With rVV10, we obtain for Pt3Ni4Cu (No. 139) (at a pressure of 10 GPa) (remark: doubtful) an average volume per atom of 12.7 Å³ per atom. With HSE06+D3, we obtain for C6H8N10O10 (No. 2) (at a pressure of 6 GPa) an average volume per atom of 8.3 Å³ per atom. In experiments on C6H8N10O10 (P-1) at ambient pressure, the volume is 10.11 Å³/atom (173 K, diffraction). With DFT-PBEsol, we obtain for ordered Nb0.75Ta0.25Mo (No. 123) an average volume per atom of 16.3 Å³ per atom. Calculations on Ta7Ru (I4/mmm) with HISS yield an average volume per atom of 17.3 Å³ per atom. Calculations on Cd4PbTe5 (No. 166) with SevenNet-l3i5 (machine-learned potential) yield an average volume per atom of 30.1 Å³ per atom. With DFT-PBEsol, we obtain for PuCl3 (No. 176) an average volume per atom of 23.7 Å³ per atom. In experiments on it, the volume is 24.99 Å³/atom (diffraction). Calculations on Sc2FeAlC (P4/mmm) with hybrid DFT (HSE06) yield an average volume per atom of 14.8 Å³ per atom. Calculations on CeFe2Zn3 (No. 191) with DFT (LDA) yield an average volume per atom of 14.4 Å³ per atom. Calculations on Fe4Co4PtNi (Amm2) (-1.5% uniaxial strain along [001]) with DFT-PBEsol yield an average volume per atom of 11.2 Å³ per atom. With PET-OMat-S (machine-learned potential), we obtain for B2 AgSc (Pm-3m) (+1% biaxial strain in the (001) plane) an average volume per atom of 20.4 Å³ per atom. In the lab, unstrained AgSc (Pm-3m) shows a volume of 19.86 Å³/atom (diffraction). With PET-OMat-S (machine-learned potential), we obtain for ZrMnPt2 (No. 47) ((001) in-plane biaxial strain of -1%) (remark: not the ground state) an average volume per atom of 15.8 Å³ per atom. With r²SCAN+D3(BJ), we obtain for LiCdCl3 (No. 12) an average volume per atom of 24.4 Å³ per atom.